SnSi3C4 in P3m1, +2.25% biaxial strain in the (0001) plane by HSE06@PBE -> computed E_gap 2.18 eV
antifluorite Rb2Te in Fm-3m by GW (G0W0 from PBE) -> computed E_gap 3.37 eV; vs lab value: Rb2Te (phase not stated): band gap 3.3 eV
PtO2 in P63mc by rev-vdW-DF2 -> computed E_gap 1.25 eV; vs lab value: PtO2 (P-3m1): band gap 1.3 eV (film, optical)
Pb2SnZrO6 in P4/mmm by DFT (PBE) -> computed E_gap 2.34 eV
ordered Cd0.5Mg0.5BrI in Pmm2 by HSE06@PBE -> computed E_gap 3.19 eV
Zr2SSe3 in P-3m1, P-3m1 order with 25% unlike pairs by PBE+D3(BJ) -> computed E_gap 0.16 eV
Sn2S3Se in Pmc21, -2% uniaxial strain along [010] by r2SCAN+rVV10 -> computed E_gap 0.97 eV
GeH2 in P43212, +3.38% shear strain between [100] and [001] by GLLB-SC -> computed E_gap 1.91 eV
CsMn2B2 in I4/mmm, on the lattice of CsMn2P2 by BLYP -> computed E_gap 0.00 eV
ordered W0.5Mo0.5SSe in P3m1, -0.5% biaxial strain in the (0001) plane by PBE+D3(BJ) -> computed E_gap 0.72 eV; vs lab value: W0.5Mo0.5SSe (alloy, P63/mmc): optical gap 1.74 eV (nanostructure, UV-Vis absorbance)
ordered Ta0.25Nb0.75N in Pm, -0.5% uniaxial strain along [010] by r2SCAN meta-GGA -> computed E_gap 0.00 eV
Au3In5Sn3Sb in Amm2, +1.5% biaxial strain in the (001) plane, other dimensions held by DFT (PBE) -> computed E_gap 0.00 eV